DFT results

[DFT-r2SCAN] YCuSe2 in P3m1: volume = 23.1 Å3/atom
[DFT-HSE06] CsBiInF7 in Amm2: magnetic moment per atom = 0.00 μB/atom
[DFT-HSE06] Rb3FeF5 in P4/mmm: Eg (HSE06) = 3.36 eV
[DFT-r2SCAN] Sr2YTaO6 (strontium yttrium tantalate) in #87: formation energy = -3.45 eV atom⁻¹
[r2SCAN+U] NaSrFeF6 in #19: calculated Eg = 3.99 eV
[r2SCAN+D4] SiCH5Cl in #36: magnetic moment per atom = 0.00 μB/atom
[DFT-r2SCAN] CrN (chromium(III) nitride) in #131: largest atomic magnetic moment = 2.15 μ_B, saturation magnetization = 0.00 T, magnitude of the spin polarization at the Fermi level = 0.0 %, E(lowest non-FM order) − E(FM) = -59 meV per magnetic atom [measured: CrN (orthorhombic antiferromagnetic, Pnma): ordered moment 2.36 μB (for Cr, neutron diffraction)]
[DFT-r2SCAN] rock salt tantalum(IV) carbide in #225: formation energy = -0.69 eV atom⁻¹ [measured: formation enthalpy -144.8 kJ/mol (face-centred cubic)]
[DFT-r2SCAN] Ba2Fe2OSe2F2 in #139: volume = 19.1 Å3/atom [measured: volume 19.08 Å³/atom (293 K, diffraction)]
[r2SCAN+U] K2Cr3F9 in Cmmm: volume = 14.2 Å3/atom
[DFT-r2SCAN] LaMoAsO in P4/nmm: calculated Eg = 0.00 eV
[DFT-r2SCAN] Ag(BF4)F in #15: largest atomic magnetic moment = 0.49 μ_B, saturation magnetization = 0.00 T, E(lowest non-FM order) − E(FM) = -92 meV per magnetic atom
[DFT-r2SCAN] TmLu3C2O2 in #166 (remark: 4f moments left out): magnetic moment per atom = 0.00 μB/atom
[r2SCAN+rVV10] InI (indium monoiodide) in #221: magnetic moment per atom = 0.00 μB/atom
[r2SCAN+U+rVV10] Mn2Se2O7 in C2: volume = 13.3 Å3/atom
[DFT-r2SCAN] BaMnAsF in #129: largest atomic magnetic moment = 4.02 μ_B, saturation magnetization = 0.00 T, E(lowest non-FM order) − E(FM) = -422 meV per magnetic atom [measured: ordered moment 3.65 μB (tetragonal ZrCuSiAs-type, for Mn, 4 K, neutron powder diffraction)]